First-principles data

Task: estimate the DFT-PBEsol result for silver orthotellurate (space group R-3).
Answer: unit-cell edge length a 10.27 angstrom, unit-cell parameter c 6.011 angstrom, density ρ 7.896 g/cm3, average nearest-neighbor distance 2.047 angstrom and shortest interatomic distance 1.969 angstrom

Q: What does r²SCAN+D3(BJ) give for As substituting for Se (As_Se) (site 4 of 5) in Hf4S2Se5Te (space group Pm) (sublattice concentration 1/20)?
A: The unit-cell edge length a is 6.479 angstrom, the unit-cell parameter b is 3.733 angstrom, the unit-cell parameter c is 12.53 angstrom, the ⟨d⟩ from the doped site to its 3 NNs is 2.639 angstrom and the per-atom volume change ΔV/V0 is -0.979 %.

Task: estimate the DFT (r2SCAN) result for hexagonal cadmium selenide.
Answer: unit-cell edge length a 4.343 angstrom, unit-cell parameter c 7.083 angstrom, density ρ 5.493 g/cm3, average nearest-neighbor distance 2.657 angstrom and mean bond length at the Cd site for 4-fold coordination 2.659 angstrom
When CdSe (P63mc) is measured, a = 4.3, c = 7.01 Å (wurtzite, 300 K) and the density is 5.74 g/cm³ (300 K).

Task: estimate the DFT (r2SCAN) result for Y substituting for Ca (Y_Ca) in CaNiO3 (space group R-3c) (sublattice concentration 1/8).
Answer: unit-cell edge length a 5.300 angstrom, unit-cell parameter c 12.40 angstrom, ⟨d⟩ from the doped site to its 3 NNs 2.261 angstrom and per-atom volume change ΔV/V0 0.172 %

Task: estimate the DFT (r2SCAN) result for Si substituting for Al (Si_Al) (5-fold site) in La2Ag2Al3 (space group C2/m) (sublattice concentration 1/12).
Answer: unit-cell edge length a 10.99 angstrom, unit-cell parameter b 4.592 angstrom, unit-cell parameter c 6.842 angstrom, ⟨d⟩ from the doped site to its 5 NNs 2.714 angstrom and per-atom volume change ΔV/V0 -0.450 %

Q: What does DFT-PBEsol give for a thin film exposing the (101) face of Ti4SiBi2 (with a thickness of about 9 Å, orientation given in the ordered crystal's own axes)?
A: The unit-cell edge length a is 7.737 angstrom, the unit-cell parameter b is 7.737 angstrom, the average nearest-neighbor distance is 2.593 angstrom and the thickness d from the bottommost to the topmost atom is 7.741 angstrom.

Task: estimate the DFT (r2SCAN) result for HfTa3C4 (space group I4/mmm).
Answer: unit-cell edge length a 4.499 angstrom and unit-cell parameter c 9.004 angstrom

Q: What does DFT (r2SCAN) give for MgZn2S3 (space group I-4m2)?
A: The unit-cell edge length a is 3.869 angstrom and the unit-cell parameter c is 16.49 angstrom.

Q: What does DFT (r2SCAN) give for Pb substituting for vanadium (Pb_V) in A15 V3Ir (sublattice concentration 1/24)?
A: The unit-cell edge length a is 4.790 angstrom, the ⟨d⟩ from the doped site to its 14 NNs is 2.853 angstrom and the per-atom volume change ΔV/V0 is 2.161 %.

Task: estimate the r²SCAN+D3(BJ) result for black phosphorus (space group Cmce).
Answer: unit-cell edge length a 3.296 angstrom, unit-cell parameter b 10.62 angstrom, unit-cell parameter c 4.443 angstrom, density ρ 2.647 g/cm3, average nearest-neighbor distance 2.208 angstrom and mean bond length at the P site for 3-fold coordination 2.220 angstrom
Experiment gives it a = 3.313, b = 10.473, c = 4.374 Å (orthorhombic black phosphorus (A17), neutron powder diffraction, on the paper's own axes) and a density of 2.7 g/cm³ (black, orthorhombic).

Task: estimate the DFT (r2SCAN) result for As substituting for Sn (As_Sn) in Sc4Ru2GaSn (space group R-3m) (sublattice concentration 1/4).
Answer: unit-cell edge length a 4.659 angstrom, unit-cell parameter c 22.96 angstrom, ⟨d⟩ from the doped site to its 14 NNs 3.052 angstrom and per-atom volume change ΔV/V0 -1.174 %

Task: estimate the DFT (r2SCAN) result for Ge substituting for Al (Ge_Al) in A15 V3Al (25% Ge-doped).
Answer: unit-cell edge length a 4.772 angstrom, ⟨d⟩ from the doped site to its 12 NNs 2.661 angstrom and per-atom volume change ΔV/V0 -0.669 %

Q: What does DFT (r2SCAN) give for In4Ga3As4Sb3 (space group R3m)?
A: The unit-cell edge length a is 4.328 angstrom and the unit-cell parameter c is 74.51 angstrom.

Q: What does DFT (r2SCAN) give for CdZn3S2Se2 (space group R3m)?
A: The unit-cell edge length a is 3.987 angstrom and the unit-cell parameter c is 39.29 angstrom.

Task: estimate the r²SCAN+rVV10 result for W3SnS4Se4 (space group Pm).
Answer: unit-cell edge length a 5.979 angstrom, unit-cell parameter b 3.297 angstrom and unit-cell parameter c 12.68 angstrom

Q: What does DFT (r2SCAN) give for Ge substituting for Pd (Ge_Pd) in MoSi2-type Ti2Pd (space group I4/mmm) (sublattice concentration 1/9)?
A: The unit-cell edge length a is 3.111 angstrom, the unit-cell parameter c is 9.907 angstrom, the ⟨d⟩ from the doped site to its 8 NNs is 2.731 angstrom and the per-atom volume change ΔV/V0 is 0.317 %.

Q: What does DFT (r2SCAN) give for a substitutional Ge impurity (Ge_B) (6-fold site) in α-boron (space group R-3m) (sublattice concentration 1/48)?
A: The unit-cell edge length a is 4.951 angstrom, the unit-cell parameter c is 12.72 angstrom, the ⟨d⟩ from the doped site to its 6 NNs is 2.008 angstrom and the per-atom volume change ΔV/V0 is 3.276 %.

Q: What does DFT (r2SCAN) give for orthorhombic cobalt diselenide?
A: The unit-cell edge length a is 4.882 angstrom, the unit-cell parameter b is 5.793 angstrom and the unit-cell parameter c is 3.606 angstrom.

Q: What does hybrid DFT (HSE06) give for KFeAgF6 (space group C2)?
A: The unit-cell edge length a is 5.833 angstrom, the unit-cell parameter b is 9.518 angstrom, the unit-cell parameter c is 5.570 angstrom, the density ρ is 3.405 g/cm3, the average nearest-neighbor distance is 2.037 angstrom and the β angle of the conventional unit cell is 92.19 deg.

Task: estimate the hybrid DFT (HSE06) result for Mg substituting for Li (Mg_Li) in lithium peroxide (space group P4_2/mnm) (sublattice concentration 1/16).
Answer: unit-cell edge length a 4.777 angstrom, unit-cell parameter c 3.439 angstrom, ⟨d⟩ from the doped site to its 4 NNs 1.956 angstrom and per-atom volume change ΔV/V0 1.230 %

Task: estimate the DFT (r2SCAN) result for AgAuAl2O4 (space group P-6m2).
Answer: unit-cell edge length a 2.889 angstrom and unit-cell parameter c 12.24 angstrom

Q: What does DFT (r2SCAN) give for Sb substituting for Te (4-fold site) in K6InTe4Cl (space group P63mc) (1 in 8)?
A: The unit-cell edge length a is 11.41 angstrom, the unit-cell parameter c is 8.096 angstrom, the mean dopant–nearest-neighbour distance is 2.789 angstrom and the per-atom volume change ΔV/V0 is 0.760 %.

Q: What does DFT (r2SCAN) give for Pb substituting for V in VNbO4 (space group C2/c) (1 in 4)?
A: The unit-cell edge length a is 7.061 angstrom, the unit-cell parameter b is 10.88 angstrom, the unit-cell parameter c is 5.176 angstrom, the ⟨d⟩ from the doped site to its 6 NNs is 2.512 angstrom and the per-atom volume change ΔV/V0 is 12.31 %.

Task: estimate the DFT (r2SCAN) result for Mo substituting for Mn (Mo_Mn) in MnIr7 (space group I4/mmm) (sublattice concentration 1/4).
Answer: unit-cell edge length a 5.432 angstrom, unit-cell parameter c 7.683 angstrom, ⟨d⟩ from the doped site to its 12 NNs 2.701 angstrom and per-atom volume change ΔV/V0 0.441 %